When galena (PbS) in Fm-3m is calculated with r2SCAN, the GH is 32.35 GPa, the Young's modulus (Voigt–Reuss–Hill average) is 81.86 GPa, the second-order elastic constant C11 is 138.9 GPa, the second-order elastic constant C12 is 17.67 GPa and the second-order elastic constant C44 is 20.66 GPa. In the lab, it shows a shear modulus of 27.9 GPa (isotropic average of measured elastic constants), a Young's modulus of 70.2 GPa (300 K, from measured sound speeds, ultrasonic pulse-echo), a C11 of 127 GPa (galena, single crystal, 298 K), a C12 of 29.8 GPa (galena, single crystal, 298 K) and a C44 of 25 GPa (single crystal).
We ran r2SCAN on HgK4P2 in R-3m (remark: doubtful) and found that its harmonic average of the effective mass of holes over crystal directions is 2.430 m0.
We ran PBE0@PBE on PbSiO4 in I-4m2 (on the lattice of GeSiO4) and found that its computed Eg^dir is 5.354 eV.
We ran SevenNet-l3i5 (machine-learned potential) on TiMgO3 in P4mm and found that its mean atomic volume is 12.9 Å3/atom. When TiMgO3 (R-3) is measured, the volume is 10.25 Å³/atom (diffraction).
When ordered In0.6Al0.4As in Imm2 (constrained to the In3Al2P5 lattice) is calculated with HSEsol, the computed Eg^dir is 1.919 eV.
When TaLaO4 in R-3m is calculated with PBE, the lowest q = 0 optical phonon frequency ν_opt (minus sign if imaginary) is -159.0 cm^-1.
When In3AlPSb3 in Pmm2 is calculated with PET-OMAD-S (machine-learned potential), the mean atomic volume is 30.7 Å3/atom.
When rock-salt NaCl in Fm-3m is calculated with PET-MAD-S 1.6 (machine-learned potential) (remark: without LO-TO splitting), the maximum zone-center phonon frequency (no LO-TO splitting) is 173 cm^-1. In experiments on NaCl (Fm-3m), the highest zone-centre phonon is 164 cm⁻¹ (film, far-infrared transmission).
When In7P5As2 in R3m (+0.5% biaxial strain in the (0001) plane) is calculated with PBE+D3(BJ), the strain energy is 0.525 meV atom⁻¹ and the ⟨σ∥⟩ (tension positive) is 0.624 GPa.
When HfSi3O8 in C2/m (on the lattice of GeSi3O8) is calculated with PBEsol, the mean nearest-neighbor separation is 1.768 angstrom and the average Hf-site bond length (6 nearest neighbors) is 1.989 angstrom.
We ran PBE+SOC on Rh in Fm-3m (at 10 GPa) and found that its electronic density of states near the Fermi level (within about 0.2 eV) is 1.316 states/eV per atom and its average Fermi velocity is 5.924 10⁵ m/s.
When CdMnTi2O6 in R3 is calculated with PBE+U (remark: doubtful), the conduction-band effective mass is 2.60 m0.
When AlCuK4F8 in C2/m ((001) plane strained biaxially by -1%) is calculated with PBEsol, the longest K–neighbour distance in the first coordination sphere is 3.351 angstrom and the relative change in the (001) interplanar spacing is 0.983 %.
When AlGa2N3 in P3m1 is calculated with PBEsol (remark: doubtful: it includes the strain energy of another functional's geometry), the E_f is -0.90 eV/atom.
We ran MACE-MPA-0 (machine-learned potential) on hcp Sc in P6_3/mmc and found that its mean atomic volume is 24.3 Å3/atom. Experiment gives Sc (P63/mmc) a volume of 24.97 Å³/atom (diffraction).
When Nb2CN in P4/mmm is calculated with PW91 (remark: doubtful: it includes the strain energy of another functional's geometry), the E − E(P4/nmm ordering) is 0.408 meV atom⁻¹.
When ordered Zr0.25Ti0.75Si2 in Amm2 (+0.8% uniaxial deformation along [010]) is calculated with PBEsol, the mean atomic volume is 14.6 Å3/atom.
We ran PBEsol on V2Te3 in R-3 and found that its electronic density of states near the Fermi level (within about 0.2 eV) is 1.053 states/eV per atom, its electron spin polarization in an energy window around EF is 82.63 % and its maximum site-projected spin moment is 2.010 Bohr magnetons.
When ordered In0.5Ga0.5N in P3m1 is calculated with PBEsol, the mean atomic volume is 13.4 Å3/atom.
When InB2Sb3 in Imm2 is calculated with PET-MAD-S 1.6 (machine-learned potential), the lowest q = 0 optical phonon frequency ν_opt (minus sign if imaginary) is 64.15 cm^-1.
We ran PET-OMat-S (machine-learned potential) on Fe2PtPdNi4 in Pmmm (+2% biaxial strain in the (001) plane) and found that its strain energy is 6.684 meV atom⁻¹ and its ⟨σ∥⟩ (tension positive) is 4.165 GPa.
When Mo2CrTi3N6 in P-6 is calculated with MACE-MPA-0 (machine-learned potential), the E_f is -0.79 eV/atom.
We ran PBE on ordered NaTa0.5Nb0.5O3 in R3 and found that its mean atomic volume is 12.2 Å3/atom.
We ran MS2 on ordered In0.5Ga0.5Se0.5Te0.5 in Cm ((100) plane strained biaxially by -0.5%) and found that its electronic density of states near the Fermi level (within about 0.4 eV) is 0.397 states/eV per atom.